InGa2As3 (#44), under biaxial strain of +1% in the (010) plane
functional: MACE-MPA-0 (machine-learned potential)
strain energy per atom: 1.764 meV/atom
mean in-plane normal stress in the tension-positive convention: 1.096 GPa

ZnF2 (#225)
functional: SevenNet-0 (machine-learned potential)
atomic volume: 10.8 Å³/atom
experimental value: ZnF2 (P42/mnm): volume = 11.56 Å³/atom (diffraction)

Lu2Ni3B6 (#65)
functional: GGA-PBE
highest spin magnetic moment among all atomic sites: 0.000 Bohr magnetons

RhCo3 (#166)
functional: vdW-DF-cx
density of states within about 0.2 eV of the Fermi energy: 1.395 states/eV per atom
Fermi velocity averaged over the Fermi surface: 2.764 10⁵ m/s
spin polarization near the Fermi level: -29.95 %
highest spin magnetic moment among all atomic sites: 1.644 Bohr magnetons

La4InSnSi4 (#83), 1.5 GPa
functional: r²SCAN
density of states within about 0.2 eV of the Fermi energy: 0.428 states/eV per atom

MnFe3 (P4/mmm)
functional: GGA-PBEsol
lattice constant a: 2.767 angstrom
c lattice constant: 5.613 angstrom
density ρ: 8.597 g cm⁻³
⟨d_NN⟩: 2.405 angstrom

In5GaS6, sheet
functional: LDA
remark: doubtful
conduction band minimum below the vacuum level: 4.64 eV

Y2Zr2O7 pyrochlore
functional: r2SCAN+D3(BJ)
atomic volume: 13.0 Å³/atom